First-principles data

[r²SCAN] HfVGa in Imma (remark: metallic, and in good metals electrons carry most of the heat): electronic thermal conductivity by Wiedemann Franz at 300 K = 9.2 W/(m K), bulk over shear modulus = 1.53, longitudinal sound speed = 4.84 km/s, transverse sound speed = 2.86 km/s, mean sound speed = 3.16 km/s, Debye temperature = 367 K, minimum lattice thermal conductivity = 0.89 W/(m K)
[r²SCAN] Pr1 Si1 in No. 62 (remark: metallic, and in good metals electrons carry most of the heat): electronic thermal conductivity by Wiedemann Franz at 300 K = 15 W/(m K), bulk over shear modulus = 1.48, longitudinal sound speed = 5.17 km/s, transverse sound speed = 3.08 km/s, mean sound speed = 3.41 km/s, Debye temperature = 349 K, minimum lattice thermal conductivity = 0.74 W/(m K)
[r2SCAN+rVV10] In1 P1 Y2 in No. 166 (remark: metallic, and in good metals electrons carry most of the heat): electronic thermal conductivity by Wiedemann Franz at 300 K (PBEsol) = 14 W/(m K), bulk over shear modulus = 1.76, longitudinal sound speed = 4.75 km/s, transverse sound speed = 2.70 km/s, mean sound speed = 3.01 km/s, Debye temperature = 302 K, minimum lattice thermal conductivity = 0.64 W/(m K)
[r²SCAN] Mg1 Rh3 Ti2 in No. 123 (remark: metallic, and in good metals electrons carry most of the heat): electronic thermal conductivity by Wiedemann Franz at 300 K = 14 W/(m K), bulk over shear modulus = 2.44, longitudinal sound speed = 5.56 km/s, transverse sound speed = 2.86 km/s, mean sound speed = 3.20 km/s, Debye temperature = 388 K, minimum lattice thermal conductivity = 1.0 W/(m K)
[r²SCAN] Ca1 Cu1 Ge2 Zn1 in No. 119 (remark: metallic, and in good metals electrons carry most of the heat): electronic thermal conductivity by Wiedemann Franz at 300 K = 69 W/(m K), bulk over shear modulus = 1.66, longitudinal sound speed = 4.92 km/s, transverse sound speed = 2.85 km/s, mean sound speed = 3.16 km/s, Debye temperature = 359 K, minimum lattice thermal conductivity = 0.86 W/(m K)
[r²SCAN] Hf2Ti3N4 in P-3m1 (remark: metallic, and in good metals electrons carry most of the heat): electronic thermal conductivity by Wiedemann Franz at 300 K (PBEsol) = 17 W/(m K), bulk over shear modulus = 1.69, longitudinal sound speed = 6.95 km/s, transverse sound speed = 3.99 km/s, mean sound speed = 4.44 km/s, Debye temperature = 586 K, minimum lattice thermal conductivity = 1.6 W/(m K)
[r²SCAN] La1 Pd9 Zr2 in No. 123 (remark: metallic, and in good metals electrons carry most of the heat): electronic thermal conductivity by Wiedemann Franz at 300 K = 110 W/(m K), bulk over shear modulus = 2.20, longitudinal sound speed = 4.89 km/s, transverse sound speed = 2.60 km/s, mean sound speed = 2.91 km/s, Debye temperature = 338 K, minimum lattice thermal conductivity = 0.86 W/(m K)
[r²SCAN] Hf2Nb2Al3 in P6/mmm (remark: metallic, and in good metals electrons carry most of the heat): electronic thermal conductivity by Wiedemann Franz at 300 K = 14 W/(m K), bulk over shear modulus = 1.44, longitudinal sound speed = 5.76 km/s, transverse sound speed = 3.46 km/s, mean sound speed = 3.82 km/s, Debye temperature = 436 K, minimum lattice thermal conductivity = 1.0 W/(m K)
[r²SCAN] Mo1 P1 in No. 109 (remark: metallic, and in good metals electrons carry most of the heat): electronic thermal conductivity by Wiedemann Franz at 300 K = 26 W/(m K), bulk over shear modulus = 1.86, longitudinal sound speed = 7.37 km/s, transverse sound speed = 4.12 km/s, mean sound speed = 4.59 km/s, Debye temperature = 561 K, minimum lattice thermal conductivity = 1.5 W/(m K); vs lab value: Mo1 P1 (hexagonal WC-type, P-6m2): Debye temperature = 573 K (single crystal, calorimetric, specific heat)
[r²SCAN] As1 Nd1 Pd1 in No. 194 (remark: metallic, and in good metals electrons carry most of the heat): electronic thermal conductivity by Wiedemann Franz at 300 K = 8.2 W/(m K), bulk over shear modulus = 2.40, longitudinal sound speed = 4.41 km/s, transverse sound speed = 2.28 km/s, mean sound speed = 2.56 km/s, Debye temperature = 274 K, minimum lattice thermal conductivity = 0.65 W/(m K)
[r²SCAN] Nb4GeSiC2 in P-6m2 (remark: metallic, and in good metals electrons carry most of the heat): electronic thermal conductivity by Wiedemann Franz at 300 K = 34 W/(m K), bulk over shear modulus = 1.89, longitudinal sound speed = 7.02 km/s, transverse sound speed = 3.91 km/s, mean sound speed = 4.36 km/s, Debye temperature = 536 K, minimum lattice thermal conductivity = 1.4 W/(m K)
[r²SCAN] Mo4 Ta2 W3 in No. 164 (remark: metallic, and in good metals electrons carry most of the heat): electronic thermal conductivity by Wiedemann Franz at 300 K = 110 W/(m K), bulk over shear modulus = 2.19, longitudinal sound speed = 5.47 km/s, transverse sound speed = 2.92 km/s, mean sound speed = 3.26 km/s, Debye temperature = 384 K, minimum lattice thermal conductivity = 0.98 W/(m K)
[r²SCAN] Ti4 W1 Zn3 in No. 123 (remark: metallic, and in good metals electrons carry most of the heat): electronic thermal conductivity by Wiedemann Franz at 300 K = 19 W/(m K), bulk over shear modulus = 2.13, longitudinal sound speed = 5.29 km/s, transverse sound speed = 2.84 km/s, mean sound speed = 3.17 km/s, Debye temperature = 378 K, minimum lattice thermal conductivity = 0.98 W/(m K)
[r2SCAN+rVV10] Ca1 In1 O1 Sr2 in No. 123 (remark: metallic, and in good metals electrons carry most of the heat): electronic thermal conductivity by Wiedemann Franz at 300 K (r2SCAN) = 19 W/(m K), bulk over shear modulus = 1.44, longitudinal sound speed = 4.53 km/s, transverse sound speed = 2.72 km/s, mean sound speed = 3.01 km/s, Debye temperature = 302 K, minimum lattice thermal conductivity = 0.63 W/(m K)
[r²SCAN] HfZrB4 in P6/mmm (remark: metallic, and in good metals electrons carry most of the heat): electronic thermal conductivity by Wiedemann Franz at 300 K = 140 W/(m K), bulk over shear modulus = 1.01, longitudinal sound speed = 8.21 km/s, transverse sound speed = 5.36 km/s, mean sound speed = 5.88 km/s, Debye temperature = 810 K, minimum lattice thermal conductivity = 2.3 W/(m K)
[r²SCAN] La3InGa2 in P4/mmm (remark: metallic, and in good metals electrons carry most of the heat): electronic thermal conductivity by Wiedemann Franz at 300 K = 15 W/(m K), bulk over shear modulus = 2.02, longitudinal sound speed = 3.70 km/s, transverse sound speed = 2.02 km/s, mean sound speed = 2.26 km/s, Debye temperature = 221 K, minimum lattice thermal conductivity = 0.47 W/(m K)
[r²SCAN] Y3NiRu2 in P4/mmm (remark: metallic, and in good metals electrons carry most of the heat): electronic thermal conductivity by Wiedemann Franz at 300 K = 100 W/(m K), bulk over shear modulus = 2.21, longitudinal sound speed = 4.79 km/s, transverse sound speed = 2.55 km/s, mean sound speed = 2.85 km/s, Debye temperature = 315 K, minimum lattice thermal conductivity = 0.76 W/(m K)
[r²SCAN] YTiNi in P4/nmm (remark: metallic, and in good metals electrons carry most of the heat): electronic thermal conductivity by Wiedemann Franz at 300 K = 15 W/(m K), bulk over shear modulus = 2.71, longitudinal sound speed = 5.00 km/s, transverse sound speed = 2.49 km/s, mean sound speed = 2.79 km/s, Debye temperature = 310 K, minimum lattice thermal conductivity = 0.77 W/(m K)
[r²SCAN] Pt2Ag in P-3m1 (remark: metallic, and in good metals electrons carry most of the heat): electronic thermal conductivity by Wiedemann Franz at 300 K = 83 W/(m K), bulk over shear modulus = 3.46, longitudinal sound speed = 4.05 km/s, transverse sound speed = 1.85 km/s, mean sound speed = 2.09 km/s, Debye temperature = 248 K, minimum lattice thermal conductivity = 0.69 W/(m K)
[r²SCAN] Pt2Mo-type MoNi2 in Immm (remark: metallic, and in good metals electrons carry most of the heat): electronic thermal conductivity by Wiedemann Franz at 300 K = 45 W/(m K), bulk over shear modulus = 2.49, longitudinal sound speed = 6.33 km/s, transverse sound speed = 3.24 km/s, mean sound speed = 3.63 km/s, Debye temperature = 471 K, minimum lattice thermal conductivity = 1.4 W/(m K)
[r²SCAN] As2 Mo1 in No. 12 (remark: metallic, and in good metals electrons carry most of the heat): electronic thermal conductivity by Wiedemann Franz at 300 K = 12 W/(m K), bulk over shear modulus = 1.57, longitudinal sound speed = 5.87 km/s, transverse sound speed = 3.45 km/s, mean sound speed = 3.82 km/s, Debye temperature = 443 K, minimum lattice thermal conductivity = 1.1 W/(m K)
[r²SCAN] CaCo2As2 in I4/mmm (remark: metallic, and in good metals electrons carry most of the heat): electronic thermal conductivity by Wiedemann Franz at 300 K (PBEsol) = 31 W/(m K), bulk over shear modulus = 1.59, longitudinal sound speed = 5.17 km/s, transverse sound speed = 3.02 km/s, mean sound speed = 3.35 km/s, Debye temperature = 394 K, minimum lattice thermal conductivity = 0.97 W/(m K)
[r²SCAN] Al3 Ir1 Rh2 in No. 123 (remark: metallic, and in good metals electrons carry most of the heat): electronic thermal conductivity by Wiedemann Franz at 300 K = 150 W/(m K), bulk over shear modulus = 1.87, longitudinal sound speed = 6.25 km/s, transverse sound speed = 3.49 km/s, mean sound speed = 3.89 km/s, Debye temperature = 489 K, minimum lattice thermal conductivity = 1.3 W/(m K)
[r²SCAN] NiAs-type NiSb (remark: metallic, and in good metals electrons carry most of the heat): electronic thermal conductivity by Wiedemann Franz at 300 K = 88 W/(m K), bulk over shear modulus = 2.12, longitudinal sound speed = 4.83 km/s, transverse sound speed = 2.60 km/s, mean sound speed = 2.90 km/s, Debye temperature = 335 K, minimum lattice thermal conductivity = 0.84 W/(m K)